With DFT-LDA, we obtain for Zn(Al) in thallium tetrafluoroaluminate (TlAlF₄) (I4/mcm) (1 out of 4) (remark: doubtful) a net spin moment of the cell of 0.000 μB and a largest spin moment on one atom of 0.000 μB.

With DFT-LDA, we obtain for the (110) surface of CrTiHfN3 (I4mm) (6.5 Å film) (remark: doubtful: it includes the strain energy of another functional's geometry) a surface energy of 1.70 J/m².

In experiments on InSb (P63mc), a = 4.571, c = 7.522 Å (nanostructure, X-ray diffraction). With DFT (PBE), we obtain for wurtzite indium(III) antimonide (P6₃mc) a lattice constant a of 4.680 Å and a lattice constant c of 7.700 Å.

In the lab, ZrAs2 (Pnma) shows a = 6.801, b = 3.689, c = 9.027 Å (diffraction, on the paper's own axes). With DFT-LDA, we obtain for zirconium diarsenide (ZrAs₂) (Pnma) a lattice constant a of 6.730 Å, a lattice constant b of 3.647 Å, a lattice constant c of 8.966 Å, a density of 7.275 g/cm³, a mean distance to the nearest neighbour of 2.695 Å and a shortest distance between two atoms of 2.565 Å.